Computed values

AlBN2 [R3m] by DFT (LDA) → volume 8.0 Å^3/atom
Ca2AuP [R3m] by DFT-r2SCAN → volume 27.0 Å^3/atom
PbO [P213] by WC → volume 18.9 Å^3/atom [measured: PbO (P4/nmm): volume = 19.67 Å³/atom (182 K, diffraction)]
1T-platinum ditelluride, -0.5% uniaxial strain along [11-20] by DFT-HSE06 → volume 25.2 Å^3/atom [measured: unstrained PtTe2 (P-3m1): volume = 24.43 Å³/atom (diffraction)]
Cs2KLa3Te6 [C2/m] by PET-MAD-S 1.6 (machine-learned potential) → volume 42.2 Å^3/atom
Sr2CoO2Cl2 [I4/mmm] by HISS → volume 17.8 Å^3/atom
Ta2V3Ge [R-3m] by WC → volume 14.7 Å^3/atom
Ag2SrO2 [C2/c] by DFT-r2SCAN (remark: doubtful) → volume 16.7 Å^3/atom
SrNi4O8 [R-3m] by r2SCAN+rVV10 → volume 12.6 Å^3/atom
MgGa2SiAs4 [I-42m] by DFT-r2SCAN → volume 23.1 Å^3/atom
SrIn2S2Se2 [Cccm] by DFT-PBEsol → volume 26.8 Å^3/atom
NiCuIn4 [P4/mmm] by DFT-PBEsol → volume 19.7 Å^3/atom